DFT results

KTaO₃ (potassium tantalum oxide) (#221), initial space group P4/mbm
functional: MACE-MPA-0 (machine-learned potential)
volume per atom: 13.1 Å^3/atom
observed: volume = 12.69 Å³/atom (298 K, diffraction)

WN₂ (tungsten nitride) (#187), [11̄00] axis strained uniaxially by -1%
functional: DFT (PBE)
remark: without LO-TO splitting
highest optical phonon frequency at Γ: 1061 1/cm

Hf₃Cu₄Ga₂ intermetallic (#189)
functional: DFT-LDA
volume per atom: 14.8 Å^3/atom

ordered In₀.₇₅Ga₀.₂₅N (#156), biaxially strained by -1% in the (0001) plane
functional: PET-OMat-S (machine-learned potential)
energy relative to the unstrained structure: 2.347 meV per atom
mean in-plane stress σ∥ (positive = tensile): -2.549 GPa

Tl₅Te₃ (thallium telluride) (#140), biaxially strained by +2% in the (100) plane
functional: PET-OMat-S (machine-learned potential)
volume per atom: 34.4 Å^3/atom
observed: unstrained Tl5Te3 (I4/mcm): volume = 31.37 Å³/atom (diffraction)

elpasolite Cs₂KBiCl₆
functional: DFT (PBEsol)
volume per atom: 35.5 Å^3/atom

Fe₂CoPtNi₈ intermetallic (#38), [001] axis strained uniaxially by -1.2%
functional: DFT (PBEsol)
unit cell dimension a: 3.556 Å
b-axis length: 4.979 Å
c: 14.79 Å
ρ: 10.59 g/cm^3
mean nearest-neighbour (NN) spacing: 2.418 Å
d_min(Pt–first shell): 2.490 Å

PbSnO₂Se (#107)
functional: SevenNet-l3i5 (machine-learned potential)
remark: doubtful: it relaxed to a cell whose proportions differ from the given one's by over 8%
lowest q = 0 optical phonon frequency ν_opt (minus sign if imaginary): -71.87 1/cm